Computed values

Q: What does r2SCAN give for Al (space group Fm-3m)?
A: The cell volume per atom is 15.9 Å³ per atom.
In the lab, it shows a volume of 16.60 Å³/atom (diffraction).

Q: What does MACE-MPA-0 (machine-learned potential) give for Sr2ZrPbO6 (space group Pmm2, orthorhombic)?
A: The cell volume per atom is 15.5 Å³ per atom.

Task: estimate the MACE-MPA-0+D3(BJ) (machine-learned potential) result for CaAl2HfO6 (space group P4/mmm).
Answer: cell volume per atom 9.8 Å³ per atom

Task: estimate the PBEsol result for SnSi2O6 (space group C2) (-2.25% biaxial strain in the (001) plane).
Answer: cell volume per atom 13.6 Å³ per atom

Q: What does PBE+D3(BJ) give for tungsten(VI) sulfide (space group P-421m, tetragonal)?
A: The cell volume per atom is 29.9 Å³ per atom.

Task: estimate the PBE result for BaPbTiSnO6 (space group F-43m, cubic).
Answer: cell volume per atom 13.5 Å³ per atom

Q: What does MACE-MPA-0 (machine-learned potential) give for InAlS3 (space group R-3c, rhombohedral)?
A: The cell volume per atom is 19.7 Å³ per atom.

Task: estimate the PET-MAD-S 1.6 (machine-learned potential) result for BaMgF2Br2 (space group Cm, monoclinic).
Answer: cell volume per atom 23.5 Å³ per atom

Task: estimate the vdW-DF-cx result for hexagonal boron nitride (uniaxially strained by +2% along [1-100]).
Answer: cell volume per atom 8.9 Å³ per atom
As measured, unstrained BN (P63/mmc) has a volume of 9.04 Å³/atom (diffraction).

Task: estimate the PBEsol result for ZrMoO5 (space group I4mm, tetragonal) (under 5 GPa).
Answer: cell volume per atom 18.5 Å³ per atom

Task: estimate the r2SCAN result for YLuO3 (space group P3m1, trigonal).
Answer: cell volume per atom 13.2 Å³ per atom

Q: What does LDA give for NiAuSn8 (space group C222)?
A: The cell volume per atom is 22.9 Å³ per atom.

Q: What does SevenNet-0 (machine-learned potential) give for skutterudite rhodium triantimonide?
A: The cell volume per atom is 25.8 Å³ per atom.
As measured, it has a volume of 24.59 Å³/atom (diffraction).

Task: estimate the rigid-ion Morse (force field) result for Ba2ZrTiO6 (space group P4/mmm) (-1% biaxial strain in the (001) plane).
Answer: cell volume per atom 13.6 Å³ per atom

Task: estimate the PBE+D3(BJ) result for In4PAs3 (space group R3m, rhombohedral) ((0001)-plane biaxial strain: +1.5%).
Answer: cell volume per atom 28.9 Å³ per atom

Q: What does GFN1-xTB (tight binding) give for Ti4CN3 (space group C2/m, monoclinic) (uniaxially strained by +0.8% along [100])?
A: The cell volume per atom is 9.4 Å³ per atom.